According to PBE, tetragonal ordered Sr0.5Ba0.5HfO3 (#123) (biaxially strained by -0.8% in the (110) plane) has a lattice constant a of 4.164 angstrom, a c-axis length of 8.272 angstrom, a ρ of 7.848 g cm⁻³, an average nearest-neighbor distance of 2.237 angstrom, a minimum first-shell distance around Ba of 2.925 angstrom and a distance from Ba to its farthest first-shell neighbor of 2.974 angstrom.
According to PBE, rhombohedral ordered In0.4Ga0.4Al0.2Sb (#160) (biaxially strained by +1.5% in the (0001) plane) (remark: without LO-TO splitting) has a highest phonon wavenumber at q = 0 (without LO–TO splitting) of 296 cm^-1.
According to LDA, ZrTiN2 (Cmmm) (-1% biaxial strain in the (010) plane) has a near-Fermi-level density of states (DOS, window half-width ≈ 0.4 eV) of 0.380 states/eV per atom.
At the r2SCAN+D3(BJ) level, tetragonal Na2La2Si3O10 (#139) shows an enthalpy of formation of -3.01 eV atom⁻¹.
According to PBE+D3(BJ), hexagonal MoSeTe (#187) (+0.75% strain applied along the [1-100] axis) has an energy relative to the unstrained structure of 0.503 meV per atom and a σ_uniaxial (tensile > 0) of 1.113 GPa.
At the LDA level, trigonal ordered Cd0.5Zn0.5S0.5Se0.5 (#156) shows a theoretical minimum direct band gap of 0.608 eV. When Cd0.5Zn0.5S0.5Se0.5 (wurtzite, P63mc) is measured, the band gap is 2.43 eV (film, 300 K, optical transmission).
According to PBE, cubic Ag2CuLaCl6 (#225) (under an applied pressure of 2 GPa) (remark: doubtful) has a near-Fermi-level density of states (DOS, window half-width ≈ 0.2 eV) of 0.321 states/eV per atom.
According to r2SCAN, monoclinic NbVMoO8 (#8) (+2% strain applied along the [001] axis) has a directionally averaged hole effective mass (harmonic mean) of 2.126 m₀, an energy relative to the unstrained structure of 1.528 meV per atom and a σ_uniaxial (tensile > 0) of 2.050 GPa.